How well do first-principles methods describe AgCoPO4 (P-1)?

Volume. Calculations give 11.46 Å³/atom with r²SCAN+U+rVV10 and 11.71 Å³/atom with r²SCAN+U. Experiment gives 11.54 Å³/atom (diffraction).